crystal, symmetry, case, theory, remark, result, measured
paratellurite (tellurium(IV) oxide), -, "+2.4% uniaxial strain along [100], other dimensions held", r2SCAN meta-GGA, -, average nearest-neighbor distance ⟨dNN⟩ 1.882 Å; distance from oxygen to the closest atom in its first coordination shell 1.882 Å; maximum first-shell bond length around oxygen 2.137 Å, -
Cs2Pb2I2Cl3Br, Amm2, +1.8% shear strain between [100] and [001], PET-OMat-S (machine-learned potential), -, total energy per atom referenced to zero strain 0.185 meV atom⁻¹; τ_shear 0.081 GPa, -
IrRhPt4Al4, C2/m, -, r2SCAN+rVV10, doubtful: it includes the strain energy of another functional's geometry, mixing enthalpy with respect to P-3m1 RhPt2Al2 and P-3m1 IrPt2Al2 0.468 meV atom⁻¹, -
MgHfAu2, Fm-3m, -, DFT (PBEsol), -, mean density of states in a window of roughly ±0.2 eV centred on EF 0.486 states/eV per atom; average vF 6.628 10⁵ m/s, -
TiAuIn2, P4/mmm, -1.2% uniaxial strain along [001], PET-OMat-S (machine-learned potential), -, lowest optical phonon frequency at Γ (imaginary shown as negative) 51.59 cm-1, -
Ti2PtAl3, Cmmm, -, HSE06 hybrid DFT, -, Debye temperature from elastic constants 468.8 K, -
Ni5PdCu2, I4/mmm, -, r2SCAN meta-GGA, -, net spin moment 0.40 Bohr magnetons per atom, -
Cu2IrAg, Pmmm, on the lattice of Ru2IrAg, r2SCAN meta-GGA, -, electron-phonon coupling constant λ 0.659; 300 K electron mean free path 4.580 nm, -
NaO2Cl, C2/c, "+1% uniaxial strain along [001], other dimensions held", r2SCAN meta-GGA, -, total energy per atom referenced to zero strain 0.315 meV atom⁻¹; stress along the uniaxial loading direction (positive for tension) 0.681 GPa, -
TiY3N4, Pm, -, DFT-LDA, -, cell volume per atom 14.9 A^3/atom, -
RaCd2Sb2, P-3m1, at 4 GPa, HISS+SOC, -, calculated E_gap 0.70 eV, -
YAuSi, P63mc, -, r2SCAN meta-GGA, -, mean density of states in a window of roughly ±0.2 eV centred on EF 0.390 states/eV per atom, -
BN, P-6m2, +1.5% uniaxial strain along [0001], rVV10, -, calculated E_gap 4.30 eV, unstrained BN (P-6m2): optical gap = 6.04 eV (deep-UV cryogenic micro-photoluminescence of the exciton)
CoPd5, P-62m, +1.5% biaxial strain in the (10-10) plane, HSE06 hybrid DFT, -, calculated E_gap 0.00 eV, -
NbAl2, Pmmn, -, HISS, -, cell volume per atom 16.8 A^3/atom, -
InAl6N7, R3m, -0.5% uniaxial strain along [0001], r2SCAN meta-GGA, without LO-TO splitting, highest optical phonon frequency at Γ 891 cm-1, -
InSbS3, Cmc21, "+2.4% uniaxial strain along [010], other dimensions held", r2SCAN+D3(BJ), -, lowest optical phonon frequency at Γ (imaginary shown as negative) 28.72 cm-1, -
MgTiGa2, P4/mmm, "+1.6% uniaxial strain along [001], other dimensions held", DFT (PBEsol), -, mean density of states in a window of roughly ±0.2 eV centred on EF 0.378 states/eV per atom; average vF 5.248 10⁵ m/s; total energy per atom referenced to zero strain 2.300 meV atom⁻¹; stress along the uniaxial loading direction (positive for tension) 2.801 GPa, -
1T-nickel ditelluride, P-3m1, -, r2SCAN meta-GGA, -, "mean density of states in a window of roughly ±0.2 eV centred on EF 0.518 states/eV per atom; average vF 5.503 10⁵ m/s; ħω_p,c 4.476 eV; direction-averaged ρλ 15.46 10⁻¹⁶ Ω m²; basal-plane resistivity scaling figure of merit (ρ0λ) 15.30 10⁻¹⁶ Ω m²; ρ0 × λ (∥ c) 15.81 10⁻¹⁶ Ω m²", -
MnGaP2O8, C2, -, DFT (PBEsol), without LO-TO splitting, highest optical phonon frequency at Γ 1138 cm-1, -
Mg6SiAl, P4/mmm, -, DFT (PBEsol), -, B0 49 GPa, -
NaLiNb2S4, P-3m1, -, DFT-LDA, -, harmonic mean of the directional hole effective masses 0.592 m_0; G_Hill 60.30 GPa; VRH Young's modulus 148.1 GPa; elastic stiffness coefficient c11 195.9 GPa; elastic stiffness coefficient c12 55.93 GPa, -
SrMg2PAs, I4mm, -, DFT-LDA, -, calculated E_gap 0.32 eV, -
YPtInAl4, P4/mmm, -, MS-B86bl, -, cell volume per atom 19.3 A^3/atom, -